1. K2NaUBr6 in Fm-3m: PBEsol+U (remark: doubtful) calculated E_gap 0.00 eV
2. C11b NbSi2 in I4/mmm: DFT-HSE06 calculated E_gap 0.00 eV; vs observed: NbSi2 (phase not stated): band gap = 0 eV (metallic, no gap)
3. VCdBr4 in C2/m, spins parallel: PBEsol+U calculated E_gap 1.63 eV
4. AgAuS in Ima2: PBEsol+D3(BJ) calculated E_gap 0.00 eV
5. VAu4 in I4/m, 120° spin spiral: DFT (LDA) calculated E_gap 0.00 eV
6. Be6CdHgSe8 in F-43m, keeping the Be6CdHgS8 lattice: TPSSh calculated E_gap 2.84 eV
7. Be2SnPbAs4 in I-4, 2 GPa: HSE12s calculated E_gap 0.54 eV
8. Rb2SeBr6 in Fm-3m, on the lattice of Rb2SeCl6: DFT-r2SCAN calculated E_gap 1.64 eV
9. Se2Br in C2/m: HSE06+D3(BJ) calculated E_gap 1.11 eV
10. In3AlN2As2 in Cm: DFT-HSE06 calculated E_gap 0.00 eV
11. C5H11NO2 in P21/c, 4 GPa: HSE06+D3(BJ) calculated E_gap 7.50 eV
12. Nb4Ru2Mo3 in P-3m1: DFT-HSE06 calculated E_gap 0.00 eV
13. Ni4Au2CuAgPb8 in C2/m: HISS calculated E_gap 0.00 eV
14. Pt5Zn3 in Pbam: r2SCAN+SOC calculated E_gap 0.00 eV
15. Rb3NbSe3Te in Cmc21, 40% unlike-species pairs, Cm ordering: MGGAC calculated E_gap 2.25 eV
16. SbGa3P2As2 in R3m: DFT-HSE06 calculated E_gap 0.00 eV
17. Ta2IrAl5 in C2/m, +1.2% [010] uniaxial strain: DFT-HSE06 calculated E_gap 0.00 eV
18. Sc2MnCo3 in Cmmm, keeping the Sc2MnRh3 lattice: optB88-vdW calculated E_gap 0.00 eV
19. Ti2AlN in P63/mmc, -0.8% uniaxial strain along [0001]: DFT-PBEsol calculated E_gap 0.00 eV; vs observed: unstrained Ti2AlN (MAX phase, P63/mmc): band gap = 0 eV (a metal, no gap)
20. Nb7Mo in P4/mmm: r2SCAN+D3(BJ) calculated E_gap 0.00 eV
21. naphthalene (C10H8): vdW-DF3-opt2 calculated E_gap 2.91 eV; vs observed: optical gap = 3.9 eV (lowest singlet exciton)
22. Mn6ZnSn in Pm, 8 GPa: PBEsol+DMFT calculated E_gap 0.00 eV
23. GaTaO4 in P1: DFT-HSE06 calculated E_gap 4.51 eV; vs observed: GaTaO4 (P2/c): band gap = 4.61 eV (powder, diffuse reflectance)
24. Sn2Pb3Si3 in Amm2, +1.5% biaxial strain in the (001) plane: DFT-HSE06 calculated E_gap 0.00 eV